DFT results

[MACE-MPA-0 (machine-learned potential)] AuC2STi4 in P-6m2, No. 187: formation energy per atom = -1.0 eV per atom
[rMS-RPBEl] IrMo6Pt in P4/mmm, No. 123: average DOS within approximately ±0.2 eV of the Fermi level = 0.900 states/eV per atom
[PBEsol] pyrite P2Pt: Voigt–Reuss–Hill shear modulus = 125.2 GPa, VRH Young's modulus = 310.0 GPa, C11 = 430.9 GPa, C12 = 79.83 GPa, C44 = 99.65 GPa
[HISS+SOC] Al2Br4HgPb in C2/m, No. 12, same cell size and shape as HgTl2PbBr4 (remark: doubtful): computed direct gap Eg,dir = 0.541 eV
[EAM (force field)] FePdCu2 in P4mm, -1% uniaxial strain along [100]: minimum optical phonon frequency ω_min at the Γ point (imaginary modes negative) = 113.0 cm-1
[HSE06] Ti6Al3C2N in Cm, +2.4% biaxial strain in the (010) plane: computed energy gap = 0.0 eV
[MEAM (force field)] face-centered cubic Pt, +1% [111] uniaxial strain: volume per atom = 15 A^3/atom [expt.: unstrained Pt (Fm-3m): volume 15.08 Å³/atom (diffraction)]
[PBEsol] Ca2Se4TeZn3 in R3m, No. 160: volume per atom = 28 A^3/atom